Simulation summary

ScInBiO2 (I4mm) by LDA => average volume per atom 17.4 Å³ per atom
InSnTe (R-3m, #166) by rev-vdW-DF2 => average volume per atom 36.6 Å³ per atom
MgCd3HgSeTe4 (P1, #1) by PBEsol => average volume per atom 32.8 Å³ per atom
Sc4PdIn3 (P4/mmm, #123) by SevenNet-l3i5 (machine-learned potential) => average volume per atom 21.6 Å³ per atom
Ca6GaAl (I4/mmm, #139) by MACE-MPA-0 (machine-learned potential) => average volume per atom 33.4 Å³ per atom
BaLaCuS3 (P21/m, #11) by PBEsol => average volume per atom 25.3 Å³ per atom
CsRbNbI6 (F-43m) by r2SCAN => average volume per atom 43.1 Å³ per atom
YGaSe2 (R3m) by MACE-MPA-0 (machine-learned potential) => average volume per atom 25.7 Å³ per atom
CdZnSe2 (R3m, #160) by MACE-MPA-0 (machine-learned potential) => average volume per atom 26.9 Å³ per atom
Ba2Mg2Au2Si3Ge (C2, #5) by PET-MAD-S 1.6 (machine-learned potential) => average volume per atom 22.3 Å³ per atom
Ti7WO16 (P1, #1) by r2SCAN => average volume per atom 9.8 Å³ per atom
Sn2GeSe4 (C2/m, #12) by r2SCAN => average volume per atom 26.1 Å³ per atom
FrOsF6 (R-3, #148) by r2SCAN => average volume per atom 18.7 Å³ per atom
Cs2TaCl6 (P-3m1, #164) by r2SCAN => average volume per atom 30.2 Å³ per atom [measured: Cs2TaCl6 (Fm-3m): volume 30.10 Å³/atom (200 K, diffraction)]
lead zirconium oxide (P21/c, #14) by HSE06 => average volume per atom 15.0 Å³ per atom [measured: PbZrO3 (Pbam): volume 14.25 Å³/atom (300 K, diffraction)]
CaY2Cu (P4/mmm, #123) by r2SCAN => average volume per atom 29.2 Å³ per atom
CuRe2Co3Si3 (Amm2, #38) by PBEsol => average volume per atom 11.9 Å³ per atom
L12 ScIr3 (Pm-3m, #221) by PET-OMat-S (machine-learned potential) => average volume per atom 15.4 Å³ per atom
cobalt monogermanide (R-3m, #166) by PET-OMat-S (machine-learned potential) => average volume per atom 12.5 Å³ per atom
Ag2Nb3Se6Te (Amm2) by PBEsol => average volume per atom 21.4 Å³ per atom
Ti4Ru (R-3m) by PBEsol => average volume per atom 15.5 Å³ per atom
FrAlPo2 (C2/c, #15) by PBEsol => average volume per atom 42.4 Å³ per atom
Ta5Ru6Ni (Immm) by r2SCAN => average volume per atom 15.2 Å³ per atom
Nb3TaVN5 (Cm, #8) by PBEsol => average volume per atom 10.2 Å³ per atom
Ti2Nb2Mo5 (Immm, #71) by PET-MAD-S 1.6 (machine-learned potential) => average volume per atom 16.4 Å³ per atom
magnesium polonide (F-43m, #216) by PET-MAD-S 1.6 (machine-learned potential) => average volume per atom 36.6 Å³ per atom
Sb4SiSe2S6 (R3m) by PBEsol+D3 => average volume per atom 25.2 Å³ per atom
WCr4 (I4/m) by r2SCAN => average volume per atom 12.3 Å³ per atom
bismuth oxytelluride (I4/mmm, #139) by r2SCAN => average volume per atom 20.4 Å³ per atom
Mg2LaPd (Cmcm) by PET-MAD-S 1.6 (machine-learned potential) => average volume per atom 23.7 Å³ per atom
Sc5SbTe4 (I4/m, #87) by PET-OMat-S (machine-learned potential) => average volume per atom 25.7 Å³ per atom
Co4Ga3Al (P4/mmm, #123) by SevenNet-0 (machine-learned potential) => average volume per atom 11.9 Å³ per atom